When rhombohedral Ge$_3$Si (space group R3m, no. 160) is calculated with PBEsol, the cell parameter a is 3.973 Å and the c-axis length is 19.46 Å.
Measurements on ThAl2 (P6/mmm) find a formation enthalpy of -140 kJ/mol (298 K, direct synthesis calorimetry). We ran BLYP on hexagonal ThAl$_2$ (space group P6/mmm, no. 191) (remark: doubtful: it includes the strain energy of another functional's geometry) and found that its formation energy is -0.53 eV per atom.
We ran r2SCAN on cubic Co$_4$AlGa$_3$ (space group Im$\bar{3}$m, no. 229) and found that its formation energy is -0.27 eV per atom.
We ran r2SCAN on a thin film exposing the (10$\bar{1}$0) face of TiCrSb$_2$ (around 14 angstroms thick, outermost antimony swapped out for phosphorus) (remark: doubtful) and found that its net spin moment is 0.63 Bohr magnetons per atom.
We ran PBE on the $\mathrm{Sb_{Ca}}$ defect in hydrophilite (CaCl$_2$) (25% Sb-doped) and found that its total spin magnetic moment of the cell is 1 μ_B and its maximum atom-resolved spin moment is 0.436 μ_B.
When tetragonal SnPbS$_2$ (space group P4/mmm, no. 123) is calculated with SevenNet-0 (machine-learned potential), the B$_0$ is 51 GPa.
We ran HSE06 on the $\mathrm{Ag_{Cd}}$ defect in rhombohedral CdHgSTe (space group R3m, no. 160) (on 1 of 7 sublattice sites) (remark: doubtful) and found that its total spin magnetic moment of the cell is 2.99 μ_B.
When a thin film exposing the (101) face of TiSb$_2$ (around 11 angstroms thick, outermost antimony swapped out for aluminum) is calculated with r2SCAN, the E$_{vac}$ − E$_F$ is 4.07 eV.
Experiment gives WS2 (R3m) an ionisation energy of 5.74 eV (film, 1 layer). We ran r2SCAN+rVV10 on a two-dimensional crystal of tungstenite (WS$_2$) (space group P6$_3$/mmc, no. 194) (number of layers: 1) and found that its ionization potential is 5.90 eV.
We ran PBEsol on the (1 1 0) tetragonal YScAs$_2$ surface (space group P4/mmm, no. 123) (8.4 Å slab) and found that its E$_{vac}$ − E$_F$ is 3.95 eV.
We ran PBE on the (0001) trigonal MnCo$_2$ surface (space group P$\bar{3}$m1, no. 164) (11.9 Å slab) (remark: doubtful) and found that its E$_{vac}$ − E$_F$ is 4.80 eV.
We ran PBE on W2GeSi3 (space group Amm2) and found that its formation energy is -0.21 eV per atom.
When 3R-MoSSe (space group R3m, no. 160) is calculated with r2SCAN, the computed direct band gap is 1.758 eV.
We ran LDA on a two-dimensional crystal of monoclinic PdPtCl$_4$ (space group Pc, no. 7) (2-layer-thick film) and found that its E$_{vac}$ − E$_{CBM}$ is 5.51 eV.
In experiments on TaSi2 (P6222), the volume is 14.47 Å³/atom (diffraction). We ran PET-OMat-S (machine-learned potential) on C40 TaSi$_2$ and found that its cell volume per atom is 14.7 Å^3/atom.
We ran PBE on a (100) film of Ga2O3 (about 12 Å thick, with In for the outermost Ga) and found that its ionization potential is 6.56 eV.
We ran PBEsol on the (0 0 1) monoclinic CrF$_2$ surface (space group P2$_1$/c, no. 14) (4.7 Å slab) and found that its nearest-neighbor distance averaged over all atoms is 1.959 Å, its film thickness t from the outermost nuclear positions is 3.635 Å and its shortest interatomic distance is 1.924 Å.
When monoclinic Bi$_4$AsTe$_3$SeBr (space group Cm, no. 8) is calculated with LDA (remark: doubtful: it includes the strain energy of another functional's geometry), the E$_{mix}$ (ref. Bi$_4$AsTe$_4$Br and Bi$_4$AsSe$_4$Br, both C2/m) is 6.843 meV per atom.
As measured, bulk LaSO (Cmce) has a band gap of 2.56 eV (powder, diffuse reflectance). We ran PBE on the (1 1 0) orthorhombic LaSO surface (space group Cmce, no. 64) (8.0 Å slab) and found that its computed E$_g$ is 1.89 eV.
As measured, GaSe (P-6m2) has a formation enthalpy of -159 kJ/mol, or -0.824 eV/atom (298 K). When hexagonal GaSe (space group P$\bar{6}$m2, no. 187) is calculated with PET-OMAD-S+D3(BJ) (machine-learned potential), the formation energy is -0.52 eV per atom.
When tetragonal Nb$_4$SiCN$_2$ (space group I4/mmm, no. 139) is calculated with PBE, the cell volume per atom is 12.5 Å^3/atom.
When monoclinic PtNi$_2$ (space group P2/m, no. 10) is calculated with vdW-DF-cx, the net spin moment is 0.54 Bohr magnetons per atom.
Experiment gives TiO2 (rutile, P42/mnm) an electron affinity of 3.9 eV (approximate). We ran PBE+U on the (0 0 1) rutile TiO$_2$ surface (space group P4$_2$/mnm, no. 136) (5.9 Å slab) and found that its E$_{vac}$ − E$_{CBM}$ is 3.77 eV.
When a neutral B interstitial in ThIr2Si2 (space group P4/nmm) (30-atom cell, from the pure elements) is calculated with PET-OMat-S (machine-learned potential), the E$_{form}$ is 1.76 eV.